When MgCdH3F (space group Amm2) is calculated with DFT-PBEsol, the effective mass of electrons is 0.39 m₀. We ran PBE+D3(BJ) on FeTaP2Br2 (space group P-6m2) and found that its unit cell dimension a is 3.240 angstrom, its c lattice constant is 11.93 angstrom, its density ρ is 7.022 g/cm^3 and its mean nearest-neighbour distance is 2.458 angstrom. We ran DFT-PBEsol on ordered GaSb0.25As0.75 (space group P-43m) (remark: doubtful) and found that its Voigt-Reuss-Hill Poisson ratio ν_VRH is 0.249. When La2FeCoSi2 (space group P-4m2) is calculated with PET-OMat-S (machine-learned potential), the bulk elastic modulus is 71 GPa. When ordered Cs0.5Rb0.5Au (space group Fm-3m) is calculated with DFT-PBE, the ΔHf is -0.3 eV per atom. We ran DFT-PBE on GaNb2AsS4 (space group P-3m1) and found that its density ρ is 4.809 g/cm^3, its mean nearest-neighbour distance is 2.511 angstrom, its unit cell dimension a is 3.294 angstrom, its c lattice constant is 16.86 angstrom and its average Ga-site bond length (2 nearest neighbors) is 2.719 angstrom. We ran rigid-ion Morse (force field) on zincochromite (zinc chromite) (-1.2% biaxial strain in the (001) plane) (remark: not the ground state; without LO-TO splitting) and found that its highest Γ-point phonon frequency is 859 1/cm. In the lab, unstrained ZnCr2O4 (cubic spinel, Fd-3m) shows a highest zone-centre phonon of 692 cm⁻¹ (single crystal, Raman scattering). When Ta3GeSn2 (space group P3m1) is calculated with PET-OMat-S (machine-learned potential), the ΔHf is 0.4 eV per atom. We ran PBE+D3 on CuC5N3H4S (space group P21) (at 2 GPa) (remark: doubtful) and found that its effective mass of electrons is 3.44 m₀. When Ge2ZrHfO6 (space group P4/mmm) is calculated with DFT-PBE (remark: doubtful), the mh* (harmonic average over directions) is 1.665 m₀. When gamma-dimagnesium silicate (-1% biaxial strain in the (001) plane) is calculated with DFT-PBE, the computed minimum vertical band gap is 5.050 eV. Experiment gives unstrained Mg2SiO4 (forsterite, Pnma) a band gap of 7.8 eV. When a two-dimensional crystal of CaSnO2 (+0.8% biaxial strain in its plane) is calculated with DFT-PBE, the ionisation energy is 3.8 eV. We ran revPBE+D3 on Bi2Sb2S3Se3 (space group R3m) and found that its atomic volume is 27 Å³ per atom. When ordered Ga0.5Al0.5N (space group P3m1) is calculated with DFT (LDA), the atomic volume is 11 Å³ per atom. When Sn4PbGe3 (space group Pm) is calculated with r2SCAN+rVV10, the N(E) within ~0.2 eV of EF is 0.073 states/eV per atom. We ran DFT-PBEsol on PbSrTi2O6 (space group P4/mmm) and found that its density ρ is 6.750 g/cm^3, its mean nearest-neighbour distance is 2.116 angstrom, its unit cell dimension a is 5.530 angstrom, its c lattice constant is 3.914 angstrom and its average Pb-site bond length (12 nearest neighbors) is 2.776 angstrom. We ran PBE+U on SnMnFe3O7 (space group P63) and found that its largest single-site spin moment (m_max) is 3.730 Bohr magnetons. We ran DFT-PBEsol on InAs (indium monoarsenide) (-3% biaxial strain in the (001) plane, other dimensions held) and found that its mean nearest-neighbour distance is 2.584 angstrom, its d_min(In–first shell) is 2.584 angstrom and its largest In–ligand distance in the first coordination shell is 2.584 angstrom. When CdHgSeTe (space group R3m) is calculated with MACE-MPA-0 (machine-learned potential), the lowest ω_opt(Γ) (< 0 if imaginary) is 29.40 1/cm. When ordered Ge0.8Si0.2 (space group C2/m) (-1.6% biaxial strain in the (100) plane) is calculated with DFT-PBE, the unit cell dimension a is 13.36 angstrom, the b is 3.972 angstrom, the c lattice constant is 9.718 angstrom, the density ρ is 4.678 g/cm^3, the mean nearest-neighbour distance is 2.425 angstrom and the d_min(Si–first shell) is 2.373 angstrom. When NaNbO3 (sodium metaniobate) (space group Amm2) is calculated with DFT-PBEsol, the GH is 45.65 GPa, the Hill Young's modulus EH is 124.7 GPa, the Voigt-Reuss-Hill Poisson ratio ν_VRH is 0.366, the polycrystalline P-wave velocity is 6.994 km s⁻¹ and the polycrystalline transverse sound velocity is 3.219 km s⁻¹. We ran DFT-PBE on BaFe2S3 (space group Cmcm) (+1.5% uniaxial strain along [100], other dimensions held) (remark: doubtful) and found that its N(E) within ~0.4 eV of EF is 0.671 states/eV per atom, its E(ε) − E(0) is 0.961 meV atom⁻¹ and its uniaxial stress (+ tensile, − compressive) is 1.208 GPa. When BiSbAs2O10 (space group P-1) (+2% biaxial strain in the (100) plane, other dimensions held) is calculated with HSE06@PBE, the computed minimum vertical band gap is 2.131 eV. We ran DFT (LDA) on Sn2S2SeTe (space group P3m1) (remark: doubtful: it includes the strain energy of another functional's geometry) and found that its ΔHf is -0.3 eV per atom.